We ran r2SCAN+rVV10 on silicon dicarbide (space group Pbam, orthorhombic) and found that its reflectivity difference ΔR between polarisations at λ = 1064 nm is 89 points.
When AlZn₂Rh₃ (space group Cmmm, orthorhombic) is calculated with DFT-r2SCAN, the mean atomic volume is 13 Å³/atom.
When Nb₄Ti₅Al₂Li₄O₂₅ (space group Cmc2₁, orthorhombic) is calculated with DFT-r2SCAN (remark: without LO-TO splitting), the highest optical phonon frequency at Γ is 898 cm^-1.
When RbPbAt3 (space group R3c) is calculated with r2SCAN+rVV10, the mass density is 6.13 g/cm³ and the energy relative to the most stable decomposition products is 59 meV atom⁻¹.
When NbHf (space group Pm3̄m, cubic) is calculated with DFT-r2SCAN, the shear modulus is 28 GPa and the E-modulus is 77 GPa.
When AlZnAsSe (space group R3m, rhombohedral) is calculated with r2SCAN+rVV10, the mass density is 4.53 g/cm³, the energy relative to the most stable decomposition products is 1 meV atom⁻¹ and the atomization energy per atom is 3.51 eV atom⁻¹.
We ran Boltzmann equation in r2SCAN+rVV10 on LiGe₃As₃ (space group C2/m, monoclinic) (temperature: 300) and found that its average lattice thermal conductivity at 300 K from the Boltzmann transport equation with r2SCAN is 6.78 W/m·K, its smallest principal value of the lattice thermal conductivity tensor at 300 K from r²SCAN with van der Waals interactions is 1.82 W/m·K, its r2SCAN+rVV10 anisotropy ratio (max/min) of the lattice thermal conductivity at 300 K is 7.8, its r2SCAN+vdW average phonon linewidth-to-frequency ratio at 300 K is 2.0 % and its proportion of κL due to wave-like phonon tunnelling at 300 K (Boltzmann equation, r2SCAN) is 1.37 %.
When GaAlP2 (space group P-4m2) (carriers: electrons) is calculated with a model fitted to full electron-phonon transport (PBEsol, on bands fitted to HSE06's, with spin-orbit coupling), the peak directionally averaged thermoelectric power factor for electrons, predicted by a model fit to full matrix elements is 29 μW/(cm K²).
When WTa (space group P4/nmm, tetragonal) is calculated with DFT-r2SCAN, the mean atomic volume is 17 Å³/atom.
When calcium metaborate (space group C2/c, monoclinic) is calculated with DFT-r2SCAN, the mean atomic volume is 11 Å³/atom. In the lab, CaB2O4 (Pccn) shows a volume of 10.35 Å³/atom (diffraction).
We ran HSEsol on Al₆As₄O₁₅ (space group P1̄, triclinic) and found that its magnetic moment per atom is 0.0 Bohr magnetons per atom.
We ran DFT-r2SCAN on the (100) surface of Rb2Sn2Te3 (space group I213) and found that its E_surf is 0.2 J/m^2.